{"formula": "SiGeO4", "sg": "Cmmm, no. 65", "xc": "HSE06@PBE", "theoretical band gap E_g [eV]": 4.63}
{"formula": "Fe4Se3S", "case": "2D slab", "xc": "DFT-PBEsol", "remark": "doubtful", "theoretical band gap E_g [eV]": 0.00}
{"formula": "AlMn2B2 MAB phase (100)", "case": "5.8 Å thick film", "xc": "DFT-PBE", "net spin moment [Bohr magnetons per atom]": 0.75}
{"formula": "TaAlO4", "sg": "C2/m, no. 12", "xc": "HSE06@PBE", "theoretical largest energy gap near the Fermi level [eV]": 6.037, "theoretical energy gap between occupied and unoccupied states [eV]": 6.037}
{"formula": "Mo5W2", "sg": "R-3m, no. 166", "xc": "DFT-PBE", "D(E) averaged from about 0.2 eV below to about 0.2 eV above E_F [states/eV per atom]": 0.555}
{"formula": "MoW2Si6 (010)", "sg": "Fmmm, no. 69", "case": "3.9 Å thick film", "xc": "DFT (r2SCAN)", "remark": "doubtful: it includes the strain energy of another functional's geometry", "surface energy per unit area [J/m^2]": 2.54}
{"formula": "NbTaSe2Te2", "sg": "P-6m2, no. 187", "case": "neutral antisite Te on the Se sublattice, 24-atom cell, μ_i = μ_i(pure element)", "xc": "DFT-PBEsol", "remark": "doubtful: it includes the strain energy of another functional's geometry", "energy of formation [eV]": 0.60}
{"formula": "BaCO3 (001)", "sg": "Pnma, no. 62", "case": "4.4 Å thick film", "xc": "DFT (LDA)", "average nearest-neighbor distance ⟨d_NN⟩ [Å]": 1.546, "geometric slab thickness excluding atomic radii [Å]": 3.818, "shortest interatomic contact [Å]": 1.284}
{"formula": "Bi2AlIn (010)", "sg": "Amm2, no. 38", "case": "12.1 Å thick film", "xc": "DFT-PBEsol", "remark": "doubtful", "D(E) averaged from about 0.2 eV below to about 0.2 eV above E_F [states/eV per atom]": 0.606}
{"formula": "hcp Pt", "sg": "P63/mmc", "case": "(11-20) surface, 5.5 Å film", "xc": "DFT-PBE", "D(E) averaged from about 0.2 eV below to about 0.2 eV above E_F [states/eV per atom]": 1.838}
{"formula": "ilmenite-type NbLiO3", "xc": "DFT-PBE", "m_h* (harmonic average over directions) [mₑ]": 1.804}
{"formula": "GeSi3C3Sn", "sg": "Pmm2", "xc": "MACE-MPA-0 (machine-learned potential)", "formation energy per atom [eV/atom]": 0.20}
{"formula": "Ge2SSe", "case": "2D slab", "xc": "DFT-PBE", "valence band maximum below the vacuum level [eV]": 4.75}
{"formula": "ZnMg4Cd3S5Se3", "sg": "Cm, no. 8", "xc": "DFT-PBE", "formation energy per atom [eV/atom]": -1.00}
{"formula": "ZnHgSe2 (11-20)", "sg": "R3m, no. 160", "case": "8.3 Å thick film", "xc": "DFT (LDA)", "surface energy per unit area [J/m^2]": 0.34}
{"formula": "AlGaSb2 (11-20)", "sg": "R3m, no. 160", "case": "8.6 Å thick film", "xc": "HSE06@PBE", "theoretical minimum vertical band gap [eV]": 1.572}
{"formula": "NbBiLi2O6", "sg": "Amm2, no. 38", "xc": "MACE-MPA-0+D3(BJ) (machine-learned potential)", "cell volume per atom [Å3/atom]": 14.9}
{"formula": "HInO2 (100)", "sg": "Pmn21, no. 31", "case": "9.9 Å thick film", "xc": "AM05", "theoretical band gap E_g [eV]": 1.65, "measured": "HInO2 (Pmn21): optical gap 3.7 eV (at an unstated temperature, by diffuse reflectance, on a powder)"}
{"formula": "Al3GaIn2N6", "sg": "P3m1, no. 156", "case": "substitutional Ge on the Al site (site 2 of 3), site fraction 1/9", "xc": "PET-OMat-S (machine-learned potential)", "substitution energy E_sub [eV]": 2.90}
{"formula": "reidite (ZrSiO4)", "sg": "I41/a, no. 88", "case": "neutral vacant Zr site, supercell size: 24 atoms", "xc": "hybrid DFT (HSE06)", "theoretical largest energy gap near the Fermi level [eV]": 2.918, "total magnetization of the cell [μ_B]": 2, "maximum local spin moment [μ_B]": 0.856, "measured": "undoped ZrSiO4 (body-centred tetragonal, I41/amd): band gap 6.5 eV (approximate experimental value)"}
{"formula": "Zr3Mg", "case": "slab cut parallel to the (111) plane, ≈10 Å thick, Mg → Ti substitution at the outermost Mg sites", "xc": "DFT-PBEsol", "net spin moment [Bohr magnetons per atom]": 0.05}
{"formula": "AlScN2 (11-20)", "sg": "P3m1, no. 156", "case": "8.3 Å thick film", "xc": "DFT-PBE", "CBM depth below vacuum [eV]": 1.78}
{"formula": "Zr2HfN3 (001)", "sg": "Immm, no. 71", "case": "19.3 Å thick film", "xc": "optB86b-vdW", "remark": "doubtful: it includes the strain energy of another functional's geometry", "surface energy per unit area [J/m^2]": 2.95}
{"formula": "ZrO2", "sg": "P42/nmc", "case": "(100) surface, 3.6 Å film", "xc": "PET-OMAD-S (machine-learned potential)", "surface energy per unit area [J/m^2]": 0.95, "measured": "ZrO2 (tetragonal, P42/nmc): mean surface energy 0.9 J/m² (nanostructure, surface enthalpy, nanocrystalline samples, area from XRD crystallite size, oxide melt solution calorimetry)"}
{"formula": "Si (111)", "case": "slab thickness 6.3 Å, H-passivated", "xc": "TPSS", "remark": "doubtful: it includes the strain energy of another functional's geometry", "surface energy γ relative to the bulk crystal and gas-phase H2 [J/m^2]": 0.027}
{"formula": "Ba2HF3 (11-20)", "sg": "R3m, no. 160", "case": "4.4 Å thick film", "xc": "DFT-PBEsol", "valence band maximum below the vacuum level [eV]": 4.28}
{"formula": "2H-MoTe2", "sg": "P63/mmc", "case": "sheet, 1 layer", "xc": "LDA (VWN)", "effective mass of electrons [mₑ]": 0.57}
{"formula": "wurtzite CdS", "sg": "P63mc", "case": "(10-10) surface, 14.6 Å film", "xc": "DFT-PBEsol", "valence band maximum below the vacuum level [eV]": 5.97, "measured": "CdS (P63mc): ionisation energy 7.21 eV"}
{"formula": "L12 Ni3Pt (111)", "case": "10.6 Å thick film", "xc": "DFT-PBEsol", "remark": "doubtful: it includes the strain energy of another functional's geometry", "surface energy per unit area [J/m^2]": 2.12}
{"formula": "AlGa2P3 (010)", "sg": "Imm2, no. 44", "case": "11.7 Å thick film", "xc": "DFT (LDA)", "valence band maximum below the vacuum level [eV]": 5.63}
{"formula": "NbTaLiNaO6", "sg": "Cm, no. 8", "xc": "SevenNet-0+D3(BJ) (machine-learned potential)", "ΔH_mix relative to Li2TaNbO6 (Amm2) and Na2TaNbO6 (Amm2) [meV per atom]": 1.210}
{"formula": "NiPd2PtSi4", "sg": "Pm, no. 6", "case": "neutral vacant Pt site (site 1 of 2), 32-atom cell, μ_i = μ_i(pure element)", "xc": "PET-OMAD-S (machine-learned potential)", "energy of formation [eV]": 2.42}